Calculated properties

According to HSE, anosovite-type tritantalum pentanitride has a maximum phonon frequency ω_max at Γ (HSE06, no NAC) of 911 cm⁻¹, a band strength A of the most intense infrared absorption with the HSE06 hybrid functional of 8118 km/mol per formula unit, a ΣI_IR/V (all modes, HSE06) of 235.20 km/mol per Å³, a strongest IR line intensity normalized to the sum of all IR intensities, calculated with HSE06 of 34 % and a position of the strongest IR peak (HSE06) of 469 cm⁻¹. When Ta3N5 (orthorhombic Ta3N5, Cmcm) is measured, the highest zone-centre phonon is 910 cm⁻¹ (film, 300 K, Raman spectroscopy).
According to HSE06+D3, ScGeSe3 (Cmc21) has a maximum phonon frequency ω_max at Γ (HSE06, no NAC) of 301 cm⁻¹.
According to HSE, MnAs2O6 (P-31m) has a maximum phonon frequency ω_max at Γ (HSE06, no NAC) of 761 cm⁻¹, a band strength A of the most intense infrared absorption with the HSE06 hybrid functional of 2774 km/mol per formula unit, a ΣI_IR/V (all modes, HSE06) of 65.93 km/mol per Å³, a strongest IR line intensity normalized to the sum of all IR intensities, calculated with HSE06 of 45 % and a position of the strongest IR peak (HSE06) of 555 cm⁻¹.
At the HSE level, tetragonal strontium nickel tungstate (I4/m) shows a maximum phonon frequency ω_max at Γ (HSE06, no NAC) of 872 cm⁻¹, a band strength A of the most intense infrared absorption with the HSE06 hybrid functional of 2788 km/mol per formula unit, a ΣI_IR/V (all modes, HSE06) of 82.93 km/mol per Å³ and a strongest IR line intensity normalized to the sum of all IR intensities, calculated with HSE06 of 27 %. In the lab, it shows a highest zone-centre phonon of 850 cm⁻¹ (powder, Raman).
At the HSE level, orthorhombic Hf4SrN6 (Cmcm) shows a maximum phonon frequency ω_max at Γ (HSE06, no NAC) of 871 cm⁻¹, a band strength A of the most intense infrared absorption with the HSE06 hybrid functional of 7232 km/mol per formula unit, a ΣI_IR/V (all modes, HSE06) of 149.41 km/mol per Å³, a strongest IR line intensity normalized to the sum of all IR intensities, calculated with HSE06 of 34 % and a position of the strongest IR peak (HSE06) of 269 cm⁻¹.
At the HSE level, tetragonal Al2CuPSe2 (I-4m2) shows a maximum phonon frequency ω_max at Γ (HSE06, no NAC) of 445 cm⁻¹, a band strength A of the most intense infrared absorption with the HSE06 hybrid functional of 879 km/mol per formula unit, a ΣI_IR/V (all modes, HSE06) of 15.20 km/mol per Å³, a strongest IR line intensity normalized to the sum of all IR intensities, calculated with HSE06 of 45 % and a position of the strongest IR peak (HSE06) of 426 cm⁻¹.
According to HSE, rhombohedral CrMg2Y3S8 (R-3m) has a maximum phonon frequency ω_max at Γ (HSE06, no NAC) of 371 cm⁻¹, a band strength A of the most intense infrared absorption with the HSE06 hybrid functional of 2904 km/mol per formula unit, a ΣI_IR/V (all modes, HSE06) of 20.47 km/mol per Å³, a strongest IR line intensity normalized to the sum of all IR intensities, calculated with HSE06 of 44 % and a position of the strongest IR peak (HSE06) of 226 cm⁻¹.
At the HSE06+D3 level, orthorhombic silicon(II) sulfide (Cmcm) (remark: relaxed again into space group Cmc2_1, with a volume 9% smaller than its try's) shows a maximum phonon frequency ω_max at Γ (HSE06, no NAC) of 617 cm⁻¹.
At the HSE level, monoclinic CuNa2F4 (P21/c) shows a maximum phonon frequency ω_max at Γ (HSE06, no NAC) of 505 cm⁻¹, a band strength A of the most intense infrared absorption with the HSE06 hybrid functional of 221 km/mol per formula unit, a ΣI_IR/V (all modes, HSE06) of 13.04 km/mol per Å³, a strongest IR line intensity normalized to the sum of all IR intensities, calculated with HSE06 of 20 % and a position of the strongest IR peak (HSE06) of 428 cm⁻¹.
According to HSE, orthorhombic Ti2NiO5 (Cmcm) has a maximum phonon frequency ω_max at Γ (HSE06, no NAC) of 805 cm⁻¹, a HSE06-calculated scattering efficiency S of the strongest Raman band above 50 cm⁻¹ of 627.9 10⁻⁹ per cm and steradian, a sum of HSE06 scattering efficiencies of all Raman peaks above 50 cm⁻¹ excluding longitudinal optical phonons of 2880.1 10⁻⁹ per cm and steradian and an area of the dominant Raman line normalised to that of the whole spectrum, from the HSE06 hybrid functional of 22 %.
According to HSE, tetragonal IrZnSr2O6 (I4/m) has a maximum phonon frequency ω_max at Γ (HSE06, no NAC) of 797 cm⁻¹, a band strength A of the most intense infrared absorption with the HSE06 hybrid functional of 3432 km/mol per formula unit, a ΣI_IR/V (all modes, HSE06) of 85.20 km/mol per Å³, a strongest IR line intensity normalized to the sum of all IR intensities, calculated with HSE06 of 33 % and a position of the strongest IR peak (HSE06) of 619 cm⁻¹.
According to HSE, pseudobrookite iron(III) titanate has a maximum phonon frequency ω_max at Γ (HSE06, no NAC) of 801 cm⁻¹, a band strength A of the most intense infrared absorption with the HSE06 hybrid functional of 3078 km/mol per formula unit, a ΣI_IR/V (all modes, HSE06) of 120.12 km/mol per Å³, a strongest IR line intensity normalized to the sum of all IR intensities, calculated with HSE06 of 28 % and a position of the strongest IR peak (HSE06) of 460 cm⁻¹.
According to HSE, orthorhombic Dy2O5C (Cmcm) has a maximum phonon frequency ω_max at Γ (HSE06, no NAC) of 1622 cm⁻¹, a band strength A of the most intense infrared absorption with the HSE06 hybrid functional of 1912 km/mol per formula unit, a ΣI_IR/V (all modes, HSE06) of 68.73 km/mol per Å³, a strongest IR line intensity normalized to the sum of all IR intensities, calculated with HSE06 of 29 % and a position of the strongest IR peak (HSE06) of 1524 cm⁻¹.
According to HSE06+D3, InGa2Te3 (C2/m) (remark: relaxed again to an a axis 7% shorter than its try's) has a maximum phonon frequency ω_max at Γ (HSE06, no NAC) of 273 cm⁻¹, a strongest IR line intensity normalized to the sum of all IR intensities, calculated with HSE06 of 18 %, a band strength A of the most intense infrared absorption with the HSE06 hybrid functional of 122 km/mol per formula unit and a ΣI_IR/V (all modes, HSE06) of 3.70 km/mol per Å³.
According to HSE, orthorhombic ferrous selenate (Cmcm) has a maximum phonon frequency ω_max at Γ (HSE06, no NAC) of 953 cm⁻¹, a HSE06-calculated scattering efficiency S of the strongest Raman band above 50 cm⁻¹ of 454.8 10⁻⁹ per cm and steradian, a sum of HSE06 scattering efficiencies of all Raman peaks above 50 cm⁻¹ excluding longitudinal optical phonons of 1194.9 10⁻⁹ per cm and steradian and an area of the dominant Raman line normalised to that of the whole spectrum, from the HSE06 hybrid functional of 38 %.
According to HSE, cubic Mg2BiO4 (Fd-3m) has a maximum phonon frequency ω_max at Γ (HSE06, no NAC) of 636 cm⁻¹, a band strength A of the most intense infrared absorption with the HSE06 hybrid functional of 2592 km/mol per formula unit, a ΣI_IR/V (all modes, HSE06) of 57.33 km/mol per Å³ and a strongest IR line intensity normalized to the sum of all IR intensities, calculated with HSE06 of 53 %.
According to HSE, monoclinic MoCu2O5 (C2/m) has a maximum phonon frequency ω_max at Γ (HSE06, no NAC) of 982 cm⁻¹, a band strength A of the most intense infrared absorption with the HSE06 hybrid functional of 1331 km/mol per formula unit, a ΣI_IR/V (all modes, HSE06) of 50.67 km/mol per Å³ and a strongest IR line intensity normalized to the sum of all IR intensities, calculated with HSE06 of 24 %.
According to HSE, HoAsO4 (I41/amd) has a maximum phonon frequency ω_max at Γ (HSE06, no NAC) of 908 cm⁻¹, a band strength A of the most intense infrared absorption with the HSE06 hybrid functional of 1563 km/mol per formula unit, a ΣI_IR/V (all modes, HSE06) of 49.23 km/mol per Å³, a strongest IR line intensity normalized to the sum of all IR intensities, calculated with HSE06 of 41 % and a position of the strongest IR peak (HSE06) of 810 cm⁻¹. Experiment gives HoAsO4 (I41/amd) a highest zone-centre phonon of 895 cm⁻¹ (polarised Raman).
According to HSE, orthorhombic SnAu2BaS4 (C2221) has a maximum phonon frequency ω_max at Γ (HSE06, no NAC) of 355 cm⁻¹, a band strength A of the most intense infrared absorption with the HSE06 hybrid functional of 239 km/mol per formula unit, a ΣI_IR/V (all modes, HSE06) of 7.02 km/mol per Å³, a strongest IR line intensity normalized to the sum of all IR intensities, calculated with HSE06 of 16 % and a position of the strongest IR peak (HSE06) of 337 cm⁻¹.
At the HSE level, rhombohedral Sn4GeTe4Se (R3m) shows a maximum phonon frequency ω_max at Γ (HSE06, no NAC) of 161 cm⁻¹, a band strength A of the most intense infrared absorption with the HSE06 hybrid functional of 4624 km/mol per formula unit, a ΣI_IR/V (all modes, HSE06) of 21.74 km/mol per Å³, a strongest IR line intensity normalized to the sum of all IR intensities, calculated with HSE06 of 70 % and a position of the strongest IR peak (HSE06) of 67 cm⁻¹.